Computed values

InGa2Sb3 (No. 44), (100) surface plane, 4.4 Å thick film by HSE06 -> electron affinity 3.53 eV
GeSc2Se2Te2 (No. 44), (100) surface plane, 8.4 Å thick film by PBE -> electron affinity 4.08 eV
PtCu5 (No. 12), (100) surface plane, 10.5 Å thick film by PBEsol -> work function 4.66 eV
AuAg2 (No. 164), (10-11) surface plane, 9.6 Å thick film by PBE -> density of states within about 0.2 eV of the Fermi level 0.303 states/eV per atom
TaW2 (No. 69) by WC -> density of states within about 0.2 eV of the Fermi level 0.439 states/eV per atom, mean Fermi velocity 7.914 10⁵ m/s
SnO2 (Cmmm), neutral Sn vacancy (site 2 of 2), under -2.4% of biaxial strain in the (110) plane, 24-atom cell, O-rich by MACE-MPA-0+D3(BJ) (machine-learned potential) -> defect formation energy 6.49 eV
Ni (Fm-3m), (001) surface, 8.7 Å film by PBE (remark: doubtful: it includes the strain energy of another functional's geometry) -> surface energy 2.21 J/m² [experimental value: Ni (Fm-3m): mean surface energy = 2.28 J/m² (solid-vapor surface)]
LiScS2 (No. 187), (11-20) surface plane, 8.7 Å thick film by PBEsol -> electron affinity 3.58 eV
BaSrHf2O6 (No. 121) by PBEsol -> mean electron mass 0.61 electron masses
chalcopyrite MgSiAs2, (110) surface plane, 6.3 Å thick film by HSEsol -> electron affinity 4.65 eV
SnSi7C8 (No. 8), V_C (q = 0) defect (site 8 of 8), 32-atom simulation cell by HSE06@PBE -> calculated widest gap near the Fermi level 0.504 eV
ZrSn2S5Se (No. 156), As_Se defect, 1 of 4 replaced by r2SCAN+D3(BJ)-ATM (remark: doubtful: the moment doesn't fit the electron count, so bands are partly filled on this k-mesh) -> net spin moment of the cell 0.778 μB, largest spin moment on one atom 0.239 μB
Ga3AlAs4 (No. 8), (010) surface plane, 8.1 Å thick film by PBEsol -> electron affinity 3.93 eV
SnGe2 (No. 187), Ge_Sn (q = 0) defect (next to 3 Ge and 1 Sn), Sn-rich environment, 36 atoms per supercell by PBE -> defect formation energy -0.12 eV
willemite-II Si3N4 (I-43d), S substituting for N, 1 in 16 by LDA -> calculated widest gap near the Fermi level 2.883 eV, calculated gap between filled and empty levels 0.000 eV [experimental value: undoped Si3N4 (amorphous): band gap = 5.0 eV (298 K)]
Li2AgAlN2 (No. 31), (100) surface plane, 6.4 Å thick film by PBE (remark: doubtful: the cells may differ in a second way, such as a distortion that only some of them made, so their differences needn't come from the stated change) -> ionization potential 2.96 eV
Ti3CN2 (No. 164), (10-10) surface plane, 5.2 Å thick film by LDA -> density of states within about 0.2 eV of the Fermi level 0.497 states/eV per atom
ZrHf3O8 (Cmmm), (100) surface, 3.4 Å film by MACE-MPA-0 (machine-learned potential) -> surface energy 1.60 J/m²
BaZrAl4Ge4 (No. 10) by RPBE -> calculated band gap 0.00 eV
TaS2 (No. 166), two-dimensional structure, 2-layer-thick film by vdW-DF-cx -> cleavage energy 0.54 J/m²
TaMo2C3 (No. 187), S_C defect (site 4 of 4), x_S = 16.7% by optB88-vdW -> density of states within about 0.4 eV of the Fermi level 0.209 states/eV per atom
IrSbTe (No. 29), (100) surface plane, 9.6 Å thick film by r2SCAN -> ionization potential 4.86 eV
Sc2AlN3 (I4/mmm), (001) surface, 6.5 Å film by PBE -> electron affinity 2.23 eV
anti-CdI2-type Ta2C, (10-10) surface plane, 10.7 Å thick film by r2SCAN -> density of states within about 0.2 eV of the Fermi level 0.568 states/eV per atom
VRe2TaO8 (No. 65), neutral vanadium antisite on the Re site, 24-site supercell, all Δμ = 0 relative to the elemental phases by LDA (remark: doubtful: it includes the strain energy of another functional's geometry) -> defect formation energy -2.74 eV
MgSiP2 (No. 33) by r2SCAN+rVV10 -> calculated band gap 2.10 eV [experimental value: MgSiP2 (chalcopyrite, I-42d): band gap = 2.34 eV (UV-vis-NIR transmittance)]
Au3CuSn4 (No. 10), Ga_Au defect (site 1 of 3), x_Ga = 16.7% by BLYP (remark: doubtful: the k-mesh, or the interpolation on it, may be too coarse) -> density of states within about 0.4 eV of the Fermi level 0.383 states/eV per atom
W3MoSi8 (P2/m), Hf substituting for W (site 1 of 2), 1 in 6 by PBEsol -> lattice constant a 4.558 Å, lattice constant b 4.552 Å, lattice constant c 7.882 Å, mean distance from the doped site to its 10 nearest neighbours 2.657 Å, change in volume per atom 2.012 %
ZnCdC2O6 (No. 148), C_i (q = 0) defect, 40-site supercell, all Δμ = 0 relative to the elemental phases by MACE-MPA-0 (machine-learned potential) -> defect formation energy 3.87 eV
LaYO3 (No. 12), (001) surface plane, 17.2 Å thick film by MACE-MPA-0 (machine-learned potential) -> surface energy 0.68 J/m²
ScAl2N3 (No. 164), O_N defect (next to 1 Al and 4 Sc), 1 of 18 replaced by PW91 (remark: doubtful: it includes the strain energy of another functional's geometry) -> substitution energy -2.28 eV
Y3Ru (No. 62), (100) surface plane, 10.8 Å thick film by r2SCAN+rVV10 -> work function 2.89 eV